Simulation summary

Compound  Symmetry  Case  Theory  Remark  Result  observed
alpha-ZnSO4  -  -  HSE06 with spin-orbit coupling where it matters, over all directions  -  conduction-band effective mass 0.48 mₑ  -
ScPt5Bi2  I4/mmm  -  DFT-PBEsol  -  modulus of rigidity (G) 34 GPa; modulus of elasticity in tension 87 GPa  -
CuInSe2  P2/m  -  r²SCAN+rVV10  -  modulus of rigidity (G) 16 GPa; modulus of elasticity in tension 41 GPa  CuInSe2 (I-42d): shear modulus 21.81 GPa (polycrystal, 295 K, from pulse-echo speeds of sound); CuInSe2 (chalcopyrite, I-42d): Young's modulus 68.8 GPa (ultrasound)
La2S3  I-42d  -  DFT-r2SCAN  -  D_calc 4.91 g/cm^3; energy above the convex hull of competing phases 19 meV per atom; cohesive energy 5.84 eV per atom  La2S3 (cubic, I-43d): density 4.9 g/cm³ (298 K); La2S3 (phase not stated): cohesive energy 683.6 kcal/mol
CaTi2O5  Pbam  -  DFT-HSE06  -  magnetic moment per atom 0.00 μB per atom  -
TiTa6Fe6  R-3m  (01-15) facet  DFT-r2SCAN  -  work function φ 4.01 eV  -
CaCu3O4  Pm-3n  ion: O, by: vacancy, directions: 3  a search for hops corrected in HSE06 (with a learned potential, which alone relaxed some or all structures)  here with no correction for the supercell's size  E_m(V_O) for 3D percolation (HSE06) 0.46 eV  -
Zr2Ru4PbSn  P4/mmm  -  DFT-HSE06  -  computed band-gap energy 0.32 eV  -
GeAsS3F  C2/m  (001) surface  r²SCAN+rVV10  about 2.6 eV less on a face of like energy  VBM depth below vacuum (semi-local functional) 7.86 eV; semilocal electron affinity χ = E_vac − E_C 5.47 eV  -
LaOs2Si  Cmcm  -  r²SCAN+rVV10  -  D_calc 11.82 g/cm^3; energy above the convex hull of competing phases 77 meV per atom; cohesive energy 6.93 eV per atom; Fermi-level density of states 0.61 per eV per atom  -
SnTe  Pnma  (100) facet  DFT-r2SCAN  -  γ_surf 0.17 J m-2  -
Cd2TiSn2O8  C2/m  -  DFT-r2SCAN  -  modulus of rigidity (G) 33 GPa; modulus of elasticity in tension 90 GPa  -
Mg2Zn  Ibam  (101) facet  DFT-r2SCAN  -  work function φ 3.78 eV  -
Y6Pt7Zn  R-3  (41-50) surface  DFT-r2SCAN  -  γ_surf 1.21 J m-2  -
Ni12In6TaTe12  P-1  -  r²SCAN+rVV10  -  D_calc 8.18 g/cm^3; energy above the convex hull of competing phases 67 meV per atom; cohesive energy 3.88 eV per atom; Fermi-level density of states 0.70 per eV per atom  -
Ra2ZnTeO6  Fm-3m  -  DFT-r2SCAN  -  electronic dielectric permittivity ε_el (r2SCAN meta-GGA) 4.50  -